PbZrNAs [P3m1]; rev-vdW-DF2; lattice constant a 3.466 Å; length of lattice vector c 8.596 Å; theoretical density 7.191 g/cm³; mean NN distance 2.444 Å; shortest As–X distance (X in the first shell) 2.679 Å; maximum first-shell As–neighbour separation r_max 2.679 Å
R8 germanium [R3̄, #148], biaxial ε∥ = +0.8%, (0001) plane; DFT (PBE); lattice constant a 10.10 Å; length of lattice vector c 5.941 Å; theoretical density 5.520 g/cm³; mean NN distance 2.517 Å; shortest Ge–X distance (X in the first shell) 2.509 Å; maximum first-shell Ge–neighbour separation r_max 2.567 Å; vs experimental value: unstrained Ge (α, Fd-3m): density 5.32 g/cm³
monoclinic Sn₄AuPd₆Ag [C2/m, #12], biaxial ε∥ = -1%, (001) plane; DFT (PBEsol); lattice constant a 13.65 Å; b lattice parameter 4.504 Å; length of lattice vector c 7.934 Å; theoretical density 11.65 g/cm³; mean NN distance 2.704 Å; shortest Ag–X distance (X in the first shell) 2.816 Å
orthorhombic AlCo₂Ir [Immm, #71], uniaxially strained by -1.5% along [100]; DFT (PBEsol); lattice constant a 2.790 Å; b lattice parameter 4.121 Å; length of lattice vector c 8.367 Å; theoretical density 11.64 g/cm³; mean NN distance 2.463 Å; shortest Al–X distance (X in the first shell) 2.455 Å
half-Heusler NiYSb; DFT (PBEsol); lattice constant a 6.272 Å; theoretical density 7.253 g/cm³; mean NN distance 2.716 Å; vs experimental value: a = 6.312 Å (diffraction)
trigonal Mo₂WHfN₄ [P3m1, #156], at p = 2.5 GPa; r2SCAN meta-GGA; lattice constant a 2.885 Å; length of lattice vector c 11.50 Å; theoretical density 12.23 g/cm³; mean NN distance 2.186 Å; shortest W–X distance (X in the first shell) 2.178 Å; maximum first-shell W–neighbour separation r_max 2.188 Å
cubic SnZrBa₂O₆ [Fm3̄m, #225]; DFT (PBE); lattice constant a 8.417 Å; theoretical density 6.466 g/cm³; mean NN distance 2.277 Å
trigonal NiCo₂Si₆ [P3̄m1, #164]; DFT-LDA; lattice constant a 3.753 Å; length of lattice vector c 9.154 Å; theoretical density 5.132 g/cm³; mean NN distance 2.272 Å